First-principles data

evGW0@PBEsol gives InGa2AlAs4 (Pmm2) a calculated bandgap energy of 1.25 eV.

DFT-PBEsol predicts that zinc-blende MgSe (biaxial ε∥ = +2.4%, (111) plane) has a calculated bandgap energy of 2.22 eV. Experimentally, unstrained MgSe (zinc blende, F-43m) has a band gap of 4.05 eV (300 K).

sX-LDA predicts that NbSi (Cmcm) has a calculated bandgap energy of 0.00 eV.

r²SCAN-L predicts that VPtGa2 (P4/mmm) has a calculated bandgap energy of 0.00 eV.

r²SCAN+rVV10 gives α-O2Te (P41212) (under uniaxial strain of +2.4% in the [100] direction, other dimensions fixed) a calculated bandgap energy of 3.40 eV. When unstrained O2Te (P41212) is measured, the band gap is 3.58 eV (powder, 295 K, diffuse reflectance).

DFT-HSE06 gives Ag2BaS2Se2Sn (C2) (biaxial ε∥ = +1%, (001) plane) a calculated bandgap energy of 1.23 eV.

DFT-HSE06 gives Al2GaP2Sb (I-4m2) (biaxial ε∥ = +3%, (001) plane) a calculated bandgap energy of 1.62 eV.

DFT-HSE06 predicts that Cu4Ni2Sb3Sn3 (R32) (biaxial ε∥ = +1%, (11-20) plane) has a calculated bandgap energy of 0.00 eV.

DFT-HSE06 gives ordered CdS0.5Te0.5 (Pmn21) (P = 1 GPa) a calculated bandgap energy of 1.25 eV.

vdW-DF-cx gives Mo2Si (P4/nmm) (on the lattice of Ti2Si) a calculated bandgap energy of 0.00 eV.

TASK predicts that Au10CoNi (I4/mmm) (remark: not the ground state) has a calculated bandgap energy of 0.00 eV.

HSEsol predicts that Cu2AlBSe4 (I-4) (-1.5% uniaxial strain along [001]) has a calculated bandgap energy of 2.47 eV.

AM05 gives RhB2 (Pmmn) a calculated bandgap energy of 0.00 eV.

DFT-PBEsol predicts that B35 FeGe (biaxial ε∥ = -3%, (10-10) plane) has a calculated bandgap energy of 0.00 eV. As measured, unstrained FeGe (hexagonal kagome (CoSn type), P6/mmm) has a band gap of 0 eV (metallic, no gap).

HISS+SOC gives Ir2PtTi3 (P4/mmm) a calculated bandgap energy of 0.00 eV.

DFT-r2SCAN predicts that AlNbTiW (Cmm2) has a calculated bandgap energy of 0.00 eV.

DFT-HSE06 gives AlNaTe2 (P-4m2) a calculated bandgap energy of 1.86 eV.

DFT-HSE06 gives Al2FeRh3 (P4/mmm) (under uniaxial strain of +3% in the [100] direction, other dimensions fixed) a calculated bandgap energy of 0.00 eV.

GW (G0W0@HSE06) gives AlGa2InP4 (P3m1) a calculated bandgap energy of 2.21 eV.

DFT-PBEsol predicts that Sc3Se2Si (Immm) (remark: doubtful: it relaxed to a cell whose proportions differ from the given one's by over 8%) has a calculated bandgap energy of 0.00 eV.

DFT-HSE06 gives AlGa3Sc2Zn4 (C222) (cell parameters taken from Y2Zn4AlGa3) a calculated bandgap energy of 0.00 eV.

DFT-HSE06 predicts that Ga5InP5Sb (P3m1) ((0001)-plane biaxial strain: +2.4%, cell clamped out of plane) has a calculated bandgap energy of 0.37 eV.

DFT-HSE06 predicts that Pd2Pt2Zn (C2/m) has a calculated bandgap energy of 0.00 eV.

r²SCAN0 predicts that ordered AlSb0.25P0.75 (Amm2) has a calculated bandgap energy of 1.83 eV.